| Crystal | Symmetry | Case | measured | Functional | Atomic volume [A^3/atom] |
|---|---|---|---|---|---|
| 2H-copper gallium oxide | P6_3/mmc, no. 194 | biaxially strained by +1.5% in the (0001) plane | unstrained CuGaO2 (R-3m): volume 11.32 Å³/atom (diffraction) | PET-MAD-S 1.6 (machine-learned potential) | 11.2 |
| WTaAl10 | P312 | - | - | r2SCAN | 15.5 |
| Pt3PdGe2Si2 | Pm, no. 6 | biaxially strained by +3% in the (001) plane | - | PBEsol | 15.9 |
| GeBiSbS4 | I-4m2 | - | - | r2SCAN | 23.9 |
| B2 nickel monoaluminide | - | - | volume 11.96 Å³/atom (diffraction) | RPBE | 12.4 |
| RuCo | R-3m, no. 166 | - | - | PBEsol | 11.9 |
| AuSn2 | I4/mmm, no. 139 | - | AuSn2 (Pbca): volume 23.88 Å³/atom (diffraction) | PET-OMat-S (machine-learned potential) | 24.2 |
| CdAg | P-6m2, no. 187 | - | CdAg (Pm-3m): volume 18.46 Å³/atom (diffraction) | PET-OMat-S (machine-learned potential) | 19.6 |
| Zr2SiN4 | Pm, no. 6 | - | - | PBEsol | 14.6 |
| SnSi11 | Pmm2, no. 25 | - | - | GFN1-xTB (tight binding) | 22.6 |
| CaSrTi2O6 | P4mm, no. 99 | - | - | PBEsol | 11.7 |
| In5PAs2Sb2 | R3m, no. 160 | - | - | LDA | 29.3 |